DFT results

PbMgSeTe [Pmn21] by DFT (PBEsol) → shear sound speed (polycrystalline) 1.752 km/s, θD^el 188.2 K
NiSiP2 [#46] by PET-OMat-S (machine-learned potential) → shear sound speed (polycrystalline) 2.742 km/s, θD^el 357.8 K
Mn2Pd4InBi [#166] by DFT (PBEsol) → shear sound speed (polycrystalline) 1.383 km/s, θD^el 183.9 K
EuRuAs [P4/nmm] by r2SCAN+D3(BJ) → shear sound speed (polycrystalline) 2.427 km/s, θD^el 292.4 K
Gd4BiSbO4 [#123] by DFT (PBEsol) → shear sound speed (polycrystalline) 2.059 km/s, θD^el 252.2 K
MnAc2O4 [#139] by DFT (PBEsol) → shear sound speed (polycrystalline) 2.579 km/s, θD^el 353.2 K
YInPt2O7 [#74] by DFT (r2SCAN) → shear sound speed (polycrystalline) 3.366 km/s, θD^el 492.8 K
Pt3Fe4 [#146] by DFT (PBEsol) → shear sound speed (polycrystalline) 2.269 km/s, θD^el 321.1 K
Ta2WMoCo8 [P3m1] by DFT (PBEsol) → shear sound speed (polycrystalline) 3.127 km/s, θD^el 456.0 K
Ag2ZnBr2I2 [P1] by DFT (PBEsol) → shear sound speed (polycrystalline) 1.126 km/s, θD^el 119.3 K
MnFeRhGe [#216] by DFT (r2SCAN) → shear sound speed (polycrystalline) 2.828 km/s, θD^el 402.1 K
Ti3Cu4SiGe [#190] by PET-OMAD-S (machine-learned potential) → shear sound speed (polycrystalline) 3.244 km/s, θD^el 452.0 K
HgGa2S2Se2 [#1] by DFT (PBEsol) → shear sound speed (polycrystalline) 1.956 km/s, θD^el 225.1 K
AlPS2Se2 [#1] by DFT (r2SCAN) → shear sound speed (polycrystalline) 2.284 km/s, θD^el 258.0 K
HfPt6Ag [Cmmm], Cmmm order by MACE-MPA-0 (machine-learned potential) → shear sound speed (polycrystalline) 1.994 km/s, θD^el 263.0 K
Ga2Al2As3Sb [#156] by DFT (r2SCAN) → shear sound speed (polycrystalline) 3.000 km/s, θD^el 342.3 K
YFeTl5 [#139] by DFT (r2SCAN) → shear sound speed (polycrystalline) 1.339 km/s, θD^el 152.9 K
Al4AsSb3 [#121] by vdW-DF-C09 → shear sound speed (polycrystalline) 2.753 km/s, θD^el 300.7 K
TiGeO4 [#82] by DFT (r2SCAN) (remark: doubtful: two programs disagree under PBEsol) → shear sound speed (polycrystalline) 2.131 km/s
CsAsH [#12] by DFT (PBEsol) → shear sound speed (polycrystalline) 1.244 km/s, θD^el 136.4 K
Y2PdMn3Ga4 [#115] by DFT (r2SCAN) → shear sound speed (polycrystalline) 2.052 km/s, θD^el 259.4 K
Pt5Mn [#123] by DFT (PBEsol) (remark: not the ground state) → shear sound speed (polycrystalline) 1.997 km/s, θD^el 273.1 K
RbHSe [#11] by DFT (r2SCAN) → shear sound speed (polycrystalline) 1.280 km/s, θD^el 138.2 K
Na3LaAs2 [P-3m1] by DFT (PBEsol) → shear sound speed (polycrystalline) 2.554 km/s, θD^el 293.6 K
Zn5STe4 [#44] by DFT (PBEsol) → shear sound speed (polycrystalline) 2.144 km/s, θD^el 240.6 K
VCu3 [#59] by hybrid DFT (HSE06) → shear sound speed (polycrystalline) 2.712 km/s, θD^el 394.7 K
LuFe2CoC [P4/mmm], on the lattice of ScFe2CoC by DFT (PBEsol) → shear sound speed (polycrystalline) 3.573 km/s, θD^el 537.6 K
rutile NbO2 [P42/mnm] by hybrid DFT (HSE06) → shear sound speed (polycrystalline) 4.472 km/s, θD^el 657.4 K; vs measured: NbO2 (I41/a): Debye temperature 597 K (from elastic constants, from low-temperature ultrasonic elastic constants); NbO2 (tetragonal, I41/a): transverse speed of sound 4.041 km/s (296 K, Hill average from single-crystal constants, ultrasonic pulse)
Sr4As2ClBr [Imma] by PET-MAD-S 1.6+D3(BJ) (machine-learned potential) → shear sound speed (polycrystalline) 2.398 km/s, θD^el 251.8 K
V2MnPd9 [#123] by DFT (r2SCAN) → shear sound speed (polycrystalline) 2.648 km/s, θD^el 360.6 K
MoCu3RuNi3 [#39] by SevenNet-0 (machine-learned potential) → shear sound speed (polycrystalline) 2.288 km/s, θD^el 333.3 K
SrNi2Ga2 [#129] by DFT (PBEsol) → shear sound speed (polycrystalline) 1.962 km/s, θD^el 254.9 K